CeNiSi2 [Cmcm] by r2SCAN => theoretical band gap 0.00 eV [experimental value: band gap = 0 eV (a metal, no gap)]
tetragonal W7Mo2Ge [P-4m2] by r2SCAN => crystal density 16.33 g/cm³, decomposition energy (negative if stable) 121 meV atom⁻¹, cohesion energy 7.02 eV/atom, electronic density of states at the Fermi level N(EF) 0.44 per eV per atom
(110) CsCl-type TiRu surface by r²SCAN+rVV10 => WF 4.62 eV
cubic NaTl2CoCl6 [Fm-3m] by HSE06 => theoretical direct gap Eg^dir 2.75 eV
(010) orthorhombic HfBePb surface [Cmcm] by r²SCAN+rVV10 => WF 4.66 eV
triclinic Zn2P2SeS5 [P-1] by HSE06+D3 => theoretical band gap 3.10 eV
monoclinic Bi2Pd2Pt7Te6 [Cm] by r²SCAN+rVV10 => E_f -0.31 eV/atom
SrCaPt [F-43m] by PBE => crystal density 5.73 g/cm³, decomposition energy (negative if stable) 50 meV atom⁻¹, cohesion energy 3.71 eV/atom, electronic density of states at the Fermi level N(EF) 0.21 per eV per atom